Simulation summary

1. ZrGe2O6 [C2/c], substitutional tin impurity at the zirconium site, 1/4 substitution: r2SCAN lattice constant a 10.18 Å, lattice constant b 9.286 Å, lattice constant c 5.651 Å, mean distance from the doped site to its 6 nearest neighbours 2.075 Å, change in volume per atom -1.475 %
2. Mg-Ti-Cu compound MgTiCu4 [P4/mmm], neutral titanium-on-magnesium antisite defect, 24-atom host supercell: BLYP density of states within about 0.4 eV of the Fermi level 0.590 states/eV per atom, spin polarisation near the Fermi level 7.64 %, largest spin moment on one atom 0.391 μB
3. potassium thallium chloride KTlCl2 [R3m], (11-20) surface, 4.3 Å thick: mBEEF (remark: doubtful: it includes the strain energy of another functional's geometry) surface energy 0.19 J/m²
4. TlIO3 [R3m], neutral I-on-Tl antisite, 45-atom cell: r2SCAN net spin moment of the cell 2 μB
5. (100) Cu2NiAsS4 surface [I-42m], 10.4 Å thick: r2SCAN work function 5.25 eV
6. wurtzite AlAs [P63mc]: r2SCAN volume 22.9 Å³ per atom; vs experimental value: AlAs (F-43m): volume = 22.67 Å³/atom (diffraction)
7. Zr5Sb3S [P63/mcm], substitutional lead impurity at the antimony site, 1/12 substitution: PBEsol density of states within about 0.4 eV of the Fermi level 0.550 states/eV per atom
8. (11-20) Nb4AlC2P surface [P-6m2], 7.9 Å thick: HSE06 work function 3.67 eV
9. (100) beta-RbCrCl3 surface, 6.0 Å thick: r2SCAN (remark: not the ground state) largest spin moment on one atom 3.603 μB
10. Co-Ni compound CoNi5 [Cmmm], (100) surface, 10.4 Å thick: HSE06 (remark: doubtful: the run may have ended in a false, metastable or unconverged electronic or spin state) magnetic moment 1.05 μB per atom
11. La-Rh-Pd compound La4RhPd [P4/mcc]: r2SCAN+SOC density of states within about 0.4 eV of the Fermi level 1.082 states/eV per atom
12. Cd3S2Se [Fdd2], (010) surface, 6.3 Å film: PBEsol surface energy 0.41 J/m²